Computed values

Z-phase CrTaN (P4/nmm) by MACE-MPA-0 (machine-learned potential) -> volume per atom 11.2 A^3/atom
monoclinic V2GaAlO8 (C2/m) by DFT-r2SCAN -> volume per atom 11.1 A^3/atom
GaBP2 (P-4m2), -1.2% biaxial strain in the (110) plane by DFT-PBEsol -> volume per atom 15.2 A^3/atom
trigonal Sr2H2O2ClBr (P3m1) by AM05 -> volume per atom 19.2 A^3/atom
GaMo2C MAX phase (P6_3/mmc) by DFT (LDA) -> volume per atom 12.8 A^3/atom
cubic KCsTe (F-43m) by DFT-HSE06 -> volume per atom 53.6 A^3/atom
hexagonal Rh3BaB2 (P6/mmm), -1% biaxial strain in the (0001) plane by DFT-r2SCAN -> volume per atom 13.9 A^3/atom
rhombohedral Ga2In2S3Se (R3m), +1% biaxial strain in the (0001) plane by HSE06+D3(BJ) -> volume per atom 24.1 A^3/atom
triclinic In2AgCuSe2Te2 (P1) by BEEF-vdW -> volume per atom 30.9 A^3/atom
orthorhombic CsH2I (Pmmn), +1.6% biaxial strain in the (001) plane by DFT-r2SCAN -> volume per atom 32.3 A^3/atom
tetragonal Ti3C2N (I4/mmm) by DFT-PBEsol -> volume per atom 9.7 A^3/atom
geikielite (MgTiO3) (R-3), -4.5% uniaxial strain along [0001] by PET-MAD-S 1.6 (machine-learned potential) -> volume per atom 9.9 A^3/atom; vs observed: unstrained MgTiO3 (R-3): volume 10.26 Å³/atom (diffraction)
orthorhombic CuFeB2 (Imm2) by DFT-HSE06 (remark: doubtful: a missing or small moment may come from starting with too little spin, or none) -> volume per atom 8.9 A^3/atom
orthorhombic ZnHgCd2Se3S (Pmm2), +2.4% biaxial strain in the (001) plane by DFT-r2SCAN -> volume per atom 26.7 A^3/atom
BaMgPt2In (I-4m2) by DFT-HSE06 -> volume per atom 23.5 A^3/atom
tetragonal ordered InP0.4As0.6 (I-4m2) by DFT-r2SCAN -> volume per atom 27.4 A^3/atom
kesterite SnZnCu2Se4 by DFT (LDA) -> volume per atom 22.1 A^3/atom; vs observed: SnZnCu2Se4 (I-42m): volume 22.93 Å³/atom (diffraction)
tetragonal Au4MnHf (P4/mmm) by MS-B86bl -> volume per atom 17.4 A^3/atom
La2Sc (Cmcm) by MACE-MPA-0 (machine-learned potential) -> volume per atom 33.0 A^3/atom
orthorhombic ordered Sn0.5Ge0.25Si0.25 (Pmm2) by DFT-PBEsol -> volume per atom 27.7 A^3/atom
Cu2TlAlSeS3 (P1) by r2SCAN+SOC -> volume per atom 21.0 A^3/atom
trigonal Ga3P2As (P3m1) by DFT-r2SCAN -> volume per atom 21.0 A^3/atom
tetragonal ordered GaAs0.8Sb0.2 (I-4m2) by DFT-r2SCAN -> volume per atom 23.9 A^3/atom
Ag2ZnPbS4 (I-4) by r2SCAN+rVV10 -> volume per atom 23.3 A^3/atom
Ru2ZnAl3 (Cmmm) by PET-OMAD-S (machine-learned potential) -> volume per atom 13.4 A^3/atom
tetragonal ZnSrMgN2 (I4mm) by DFT-r2SCAN -> volume per atom 16.2 A^3/atom
greenockite (CdS) by DFT-r2SCAN -> volume per atom 25.4 A^3/atom; vs observed: volume 25.12 Å³/atom (diffraction)
Si3GeO8 (C2) by DFT-PBEsol -> volume per atom 14.8 A^3/atom
tetragonal Ba4H4At3I (I4mm) by DFT-PBEsol -> volume per atom 28.5 A^3/atom
orthorhombic Mo2BaO4 (Imma) by r2SCAN0 (remark: doubtful: it relaxed to a cell whose proportions differ from the given one's by over 8%) -> volume per atom 14.6 A^3/atom
LiBa2AgBr6 (R3) by DFT-r2SCAN -> volume per atom 32.1 A^3/atom
tetragonal RhZr2Mg (P4mm), at 1.5 GPa by DFT-PBEsol -> volume per atom 18.9 A^3/atom